tetragonal GaAlSb2 (P-4m2, #115), +2.25% biaxial strain in the (001) plane
functional: PBEsol
unit-cell edge length a: 4.444 Å
c: 5.997 Å
crystallographic density Dx: 4.771 g/cc
nearest-neighbor distance averaged over all atoms: 2.678 Å
shortest Ga–X distance (X in the first shell): 2.676 Å
maximum first-shell Ga–neighbour separation r_max: 2.676 Å

hcp Ti, at 5 GPa
functional: PBEsol
unit-cell edge length a: 2.858 Å
c: 4.521 Å
crystallographic density Dx: 4.972 g/cc
nearest-neighbor distance averaged over all atoms: 2.798 Å
shortest Ti–X distance (X in the first shell): 2.798 Å
maximum first-shell Ti–neighbour separation r_max: 2.858 Å
observed: Ti (P63/mmc) at ambient pressure: density = 4.5 g/cm³ (298 K); Ti (hcp (α), P63/mmc) at ambient pressure: a = 2.95, c = 4.68 Å (293 K, X-ray diffraction)

B2 YIr
functional: PBEsol
unit-cell edge length a: 3.384 Å
crystallographic density Dx: 12.05 g/cc
nearest-neighbor distance averaged over all atoms: 2.930 Å
average distance from Ir to its 8 nearest neighbors: 2.930 Å
observed: a = 3.4 Å

nitratine (NaNO3) (R-3c), at 5 GPa
functional: r²SCAN
unit-cell edge length a: 4.965 Å
c: 15.15 Å
crystallographic density Dx: 2.619 g/cc
nearest-neighbor distance averaged over all atoms: 1.458 Å
shortest Na–X distance (X in the first shell): 2.271 Å
maximum first-shell Na–neighbour separation r_max: 2.271 Å
observed: NaNO3 (calcite type, R-3c) at ambient pressure: a = 5.07, c = 16.81 Å (single crystal, Laue X-ray diffraction); NaNO3 (nitratine, R-3c) at ambient pressure: density = 2.25 g/cm³ (specific gravity)

AlB2-type ScB2
functional: PBEsol
unit-cell edge length a: 3.127 Å
c: 3.491 Å
crystallographic density Dx: 3.739 g/cc
nearest-neighbor distance averaged over all atoms: 2.041 Å
average distance from Sc to its 12 nearest neighbors: 2.511 Å
observed: a = 3.146, c = 3.518 Å (hexagonal), density = 3.67 g/cm³ (AlB2 type, 298 K)

B1 NbC, at 4 GPa
functional: PBEsol
unit-cell edge length a: 4.430 Å
crystallographic density Dx: 8.015 g/cc
nearest-neighbor distance averaged over all atoms: 2.215 Å
shortest C–X distance (X in the first shell): 2.215 Å
maximum first-shell C–neighbour separation r_max: 2.215 Å
relative volume change: -1.206 %
observed: NbC (Fm-3m) at ambient pressure: density = 7.78 g/cm³ (theoretical density); NbC (fcc, Fm-3m) at ambient pressure: a = 4.47 Å (298 K)

hexagonal La2O3 (P-3m1, #164)
functional: PBEsol
unit-cell edge length a: 3.910 Å
c: 6.045 Å
crystallographic density Dx: 6.760 g/cc
nearest-neighbor distance averaged over all atoms: 2.421 Å
shortest O–X distance (X in the first shell): 2.351 Å
maximum first-shell O–neighbour separation r_max: 2.701 Å
observed: a = 3.94, c = 6.13 Å (hexagonal), density = 6.51 g/cm³ (theoretical full density)

hcp Ag (P63/mmc, #194)
functional: PBEsol
unit-cell edge length a: 2.851 Å
c: 4.739 Å
crystallographic density Dx: 10.74 g/cc
nearest-neighbor distance averaged over all atoms: 2.851 Å
shortest Ag–X distance (X in the first shell): 2.851 Å
maximum first-shell Ag–neighbour separation r_max: 2.885 Å
observed: a = 2.93, c = 4.79 Å (diffraction); Ag (cubic close-packed, Fm-3m): density = 10.5 g/cm³

CsCl-type PdCu
functional: PBEsol
unit-cell edge length a: 2.962 Å
crystallographic density Dx: 10.86 g/cc
nearest-neighbor distance averaged over all atoms: 2.565 Å
shortest Cu–X distance (X in the first shell): 2.565 Å
maximum first-shell Cu–neighbour separation r_max: 2.565 Å
observed: a = 2.99 Å (CsCl type)

AlN, -0.75% uniaxial strain along [11-20]
functional: PBEsol
unit-cell edge length a: 3.114 Å
c: 4.996 Å
crystallographic density Dx: 3.260 g/cc
nearest-neighbor distance averaged over all atoms: 1.889 Å
shortest N–X distance (X in the first shell): 1.889 Å
maximum first-shell N–neighbour separation r_max: 1.904 Å
observed: unstrained AlN (P63mc): density = 3.3 g/cm³ (ceramic, AlN > 97%); unstrained AlN (wurtzite, P63mc): a = 3.11, c = 4.98 Å

rhombohedral GaAl3N4 (R-3m, #166)
functional: PBEsol
unit-cell edge length a: 2.893 Å
c: 28.36 Å
crystallographic density Dx: 5.011 g/cc
nearest-neighbor distance averaged over all atoms: 2.037 Å

wurtzite BP (P63mc), +0.8% biaxial strain in the (11-20) plane
functional: PBEsol
unit-cell edge length a: 3.197 Å
c: 5.317 Å
crystallographic density Dx: 2.962 g/cc
nearest-neighbor distance averaged over all atoms: 1.958 Å
shortest B–X distance (X in the first shell): 1.958 Å
maximum first-shell B–neighbour separation r_max: 1.988 Å
observed: unstrained BP (cubic, F-43m): density = 2.97 g/cm³